Calculated properties

Q: What does DFT (PBEsol) give for Na2AuCoO4 in Cm, No. 8 (-0.75% biaxial strain in the (100) plane) (remark: doubtful: it relaxed to a cell whose proportions differ from the given one's by over 8%)?
A: The volume is 13.8 Å³ per atom.

Q: What does DFT (PBEsol) give for NbWMoMn in Imm2?
A: The volume is 14.7 Å³ per atom.

As measured, unstrained Rb2TeO3 (C2/m) has a volume of 22.73 Å³/atom (diffraction).
Q: What does DFT (PBEsol) give for Rb2TeO3 in P321, No. 150 (-0.75% biaxial strain in the (0001) plane)?
A: The volume is 22.4 Å³ per atom.

Task: estimate the DFT-LDA result for Sn2Sc2Te5 in P-3m1.
Answer: volume 29.5 Å³ per atom

Task: estimate the r2SCAN meta-GGA result for AuBiS2 in R-3m, No. 166 (+0.75% biaxial strain in the (0001) plane).
Answer: volume 28.9 Å³ per atom

Task: estimate the HSE06 hybrid DFT result for Au2AgIn2Sn in P-4m2, No. 115.
Answer: volume 23.3 Å³ per atom

Task: estimate the r²SCAN+D3(BJ) result for Ga5Al3TeSe7 in P3m1, No. 156.
Answer: volume 25.4 Å³ per atom

Q: What does HSE06 hybrid DFT give for In3GaS3Se3 in R3, No. 146 (-1% biaxial strain in the (0001) plane)?
A: The volume is 22.5 Å³ per atom.

Task: estimate the DFT (PBEsol) result for CdAg5 in F-43m, No. 216.
Answer: volume 18.3 Å³ per atom

Task: estimate the r2SCAN meta-GGA result for LaBi2Sb in C2/m, No. 12.
Answer: volume 30.6 Å³ per atom

Task: estimate the HISS result for Zr2Mo3Ir in R-3m, No. 166.
Answer: volume 17.5 Å³ per atom

Task: estimate the HISS result for Zr4TiGa in P4/mmm.
Answer: volume 21.0 Å³ per atom

Task: estimate the revTPSS result for Pb2AlTaO6 in Fm-3m, No. 225.
Answer: volume 12.1 Å³ per atom

Task: estimate the GFN1-xTB (tight binding) result for In4GaP4Sb in Imm2, No. 44.
Answer: volume 26.8 Å³ per atom

Experiment gives TiAl2 (Cmmm) a volume of 16.09 Å³/atom (diffraction).
Q: What does PET-OMat-S (machine-learned potential) give for ZrGa2-type TiAl2?
A: The volume is 15.9 Å³ per atom.

Q: What does r2SCAN meta-GGA give for W5Mo in P4/mmm, No. 123?
A: The volume is 15.9 Å³ per atom.

Task: estimate the DFT-LDA result for MgZnSn in P63mc, No. 186.
Answer: volume 20.6 Å³ per atom

In experiments on unstrained V2O5 (Pmmn), the volume is 12.80 Å³/atom (292 K, diffraction).
Q: What does SCAN+rVV10 give for β-V2O5 (-2.4% biaxial strain in the (001) plane) (remark: doubtful: the cell isn't fully relaxed)?
A: The volume is 10.9 Å³ per atom.

Task: estimate the DFT (PBEsol) result for PbAl2S4 in I422.
Answer: volume 22.4 Å³ per atom

Task: estimate the r2SCAN meta-GGA result for Be4SO3 in P-43m, No. 215.
Answer: volume 8.6 Å³ per atom

Q: What does DFT-LDA give for MgGePAs in I212121, No. 24?
A: The volume is 22.7 Å³ per atom.

Q: What does MACE-MPA-0 (machine-learned potential) give for CsLiMgO2 in C2/m?
A: The volume is 16.1 Å³ per atom.

Task: estimate the r2SCAN meta-GGA result for Nb5Mo3 in P4/mmm, No. 123.
Answer: volume 17.0 Å³ per atom

Q: What does HSE06 hybrid DFT give for Zr3CuAu2Ga3Sn3 in P-1, No. 2 (-3% biaxial strain in the (010) plane)?
A: The volume is 18.4 Å³ per atom.

Task: estimate the r2SCAN meta-GGA result for Mn2Ge3S2Se3 in R3m, No. 160 (at 0.5 GPa).
Answer: volume 20.3 Å³ per atom

Task: estimate the rVV10 result for Sb2AsP9 in P1.
Answer: volume 22.4 Å³ per atom

Q: What does r2SCAN meta-GGA give for Sr6AlFeO2 in Fm-3m, No. 225 (remark: doubtful)?
A: The volume is 27.5 Å³ per atom.

Task: estimate the HSE06 hybrid DFT result for RbIBr2 in P63/mmc, No. 194.
Answer: volume 55.7 Å³ per atom

Task: estimate the r²SCAN+SOC result for Y2ScPt6Pd3 in C2/m (+1.5% biaxial strain in the (010) plane).
Answer: volume 17.0 Å³ per atom

Task: estimate the PET-OMAD-S (machine-learned potential) result for ordered YGa0.5Al0.5 in P4/mmm, No. 123.
Answer: volume 22.3 Å³ per atom

Task: estimate the DFT (PBEsol) result for ZrSnO4 in Pc, No. 7.
Answer: volume 11.8 Å³ per atom

Q: What does DFT (PBEsol) give for ZnZr3 in Pmmn, No. 59?
A: The volume is 20.0 Å³ per atom.